Pd$_3$P$_2$S$_8$ in P-3m1; PBE+D3(BJ); lattice constant a 6.793 Å; lattice constant c 7.262 Å [measured: a = 6.836, c = 7.239 Å (diffraction)]
GeBiScTe4, sheet; DFT-PBEsol; lattice constant a 4.198 Å; height between the outermost atoms 10.59 Å
Cd$_3$SSe$_2$ in P3m1, antimony substitutional on cadmium (site 6 of 6), on 1 of 18 sublattice sites; DFT-PBEsol; lattice constant a 4.249 Å; lattice constant c 21.07 Å; mean distance from the doped site to its 4 nearest neighbours 2.809 Å; change in volume per atom 1.372 %
r-BN, atomically thin sheet, 3 monolayers; rev-vdW-DF2 (remark: doubtful); electron affinity 1.85 eV [measured: BN (cubic, F-43m): electron affinity = -0.3 eV]
HgZn$_2$SeTe$_2$ in P3m1; PET-MAD-S 1.6 (machine-learned potential); elastic constant C44 18.20 GPa; Poisson's ratio (Hill average) 0.311; longitudinal speed of sound in a polycrystal 3.380 km/s; transverse speed of sound in a polycrystal 1.770 km/s; elastic Debye temperature 192.3 K
rutile GeO2 in P42/mnm, (100) surface, 4.4 Å film; RPBE; computed band gap 2.80 eV [measured: bulk GeO2 (rutile, P42/mnm): band gap = 4.68 eV (10 K, optical absorption)]
RuPt$_4$, (001)-oriented slab, ~14 Å thick ({110} of the parent cubic lattice), outermost Pt replaced by Pd; DFT-PBE; density of states within about 0.2 eV of the Fermi level 1.141 states/eV per atom
Ni$_3$Fe in P4/mmm, (001) biaxial strain, ε$_∥$ = +2.4%; DFT (LDA); density of states within about 0.4 eV of the Fermi level 0.829 states/eV per atom; spin polarisation near the Fermi level -59.85 %; largest spin moment on one atom 3.012 μB [measured: unstrained Fe0.25Ni0.75 (Pm-3m): ordered moment = 3.1 μB (single crystal, for Fe, 300 K, atomically ordered, neutron scattering)]
InGaS2 in P-3m1, sheet, 1 layer; DFT (LDA) (remark: doubtful); ionization potential 6.72 eV
AlGaZnO$_4$ in Imma; DFT-PBEsol; highest zone-centre vibration of the computed cell 715.5 cm⁻¹
CoNiB2 in Amm2, (010) surface, 8.6 Å film; DFT-PBEsol; mean distance to the nearest neighbour 1.914 Å; distance between the film's outermost nuclei 7.098 Å; shortest distance between two atoms 1.746 Å
Ba$_3$Si$_4$ in P4$_2$/mnm, neutral interstitial barium, 28-atom host supercell, Ba-rich regime; DFT-PBEsol (remark: doubtful); defect formation energy 1.59 eV
Cu$_2$As in P4/nmm; DFT-PBEsol; density of states within about 0.2 eV of the Fermi level 0.359 states/eV per atom
(001)-oriented thenardite-type Ag$_2$SO$_4$ surface, 15.3-Å-thick slab; DFT (LDA); electron affinity 5.16 eV
(100)-oriented Na$_5$ClBr$_4$ surface in I4/mmm, 6.3-Å-thick slab; DFT-PBE; mean distance to the nearest neighbour 2.911 Å; distance between the film's outermost nuclei 4.291 Å; shortest distance between two atoms 2.802 Å
CdZnW$_2$O$_8$ in P2; HSE06@PBE; computed widest gap near the Fermi level 4.637 eV; computed gap between filled and empty levels 4.637 eV